DFT results

We ran r2SCAN+U on CrCoLa2O6 [#2] and found that its largest atom-resolved magnetic moment is 2.99 Bohr magnetons and its μ0M is 0.69 T.
When TiMn2Co4Si [P4/mmm] is calculated with r²SCAN, the largest atom-resolved magnetic moment is 3.25 Bohr magnetons, the μ0M is 1.25 T, the abs(P(EF)) is 90 % and the energy of the lowest non-ferromagnetic order relative to the ferromagnetic state is 228 meV per magnetic atom.
When Mn16O31 [#38] is calculated with r2SCAN+U (remark: the magnetic order is undecided), the largest atom-resolved magnetic moment is 3.12 Bohr magnetons, the μ0M is 0.10 T and the energy of the lowest non-ferromagnetic order relative to the ferromagnetic state is -11 meV per magnetic atom.
As measured, MnLi2O3 (C2/m) has an ordered moment of 2.296 μB (single crystal, for Mn, 10 K, single-crystal neutron diffraction). When MnLi2O3 [#166] is calculated with r2SCAN+U, the largest atom-resolved magnetic moment is 2.60 Bohr magnetons, the μ0M is 0.52 T and the energy of the lowest non-ferromagnetic order relative to the ferromagnetic state is 2.4 meV per magnetic atom.
We ran r2SCAN+U on Cr9Li5O14 [#6] (remark: the magnetic order is undecided) and found that its largest atom-resolved magnetic moment is 2.97 Bohr magnetons, its μ0M is 0.13 T, its abs(P(EF)) is 22 % and its energy of the lowest non-ferromagnetic order relative to the ferromagnetic state is -96 meV per magnetic atom.
We ran r²SCAN on Cr2AgS4 [#160] (remark: the magnetic order is undecided) and found that its largest atom-resolved magnetic moment is 2.65 Bohr magnetons, its μ0M is 0.46 T, its abs(P(EF)) is 94 % and its energy of the lowest non-ferromagnetic order relative to the ferromagnetic state is 2 meV per magnetic atom.
When VMnO3 [#9] is calculated with r2SCAN+rVV10, the largest atom-resolved magnetic moment is 3.33 Bohr magnetons, the μ0M is 0.00 T and the energy of the lowest non-ferromagnetic order relative to the ferromagnetic state is -10 meV per magnetic atom.
Experiment gives CoMnP (Pnma) a net moment of 1.01 μB/atom (from the magnetisation). When CoMnP [#129] is calculated with r2SCAN+rVV10, the largest atom-resolved magnetic moment is 2.15 Bohr magnetons, the μ0M is 1.14 T, the abs(P(EF)) is 4 % and the energy of the lowest non-ferromagnetic order relative to the ferromagnetic state is 10.6 meV per magnetic atom.
When MnCaF4 [#140] is calculated with r2SCAN+U, the largest atom-resolved magnetic moment is 4.28 Bohr magnetons, the μ0M is 0.00 T and the energy of the lowest non-ferromagnetic order relative to the ferromagnetic state is -3 meV per magnetic atom.
When AlCoFe [#164] is calculated with r²SCAN, the largest atom-resolved magnetic moment is 2.91 Bohr magnetons, the μ0M is 1.19 T, the abs(P(EF)) is 41 % and the energy of the lowest non-ferromagnetic order relative to the ferromagnetic state is 6 meV per magnetic atom.
When Cr2LaSi2 [#139] is calculated with GGA-PBE, the largest atom-resolved magnetic moment is 2.31 Bohr magnetons, the μ0M is 0.00 T, the abs(P(EF)) is 0.0 % and the energy of the lowest non-ferromagnetic order relative to the ferromagnetic state is -213 meV per magnetic atom.
We ran r2SCAN+rVV10 on Zn2Au2Eu3Sb4 [#164] (remark: the magnetic order is undecided) and found that its largest atom-resolved magnetic moment is 6.89 Bohr magnetons, its μ0M is 0.00 T, its abs(P(EF)) is 0.0 % and its energy of the lowest non-ferromagnetic order relative to the ferromagnetic state is -2 meV per magnetic atom.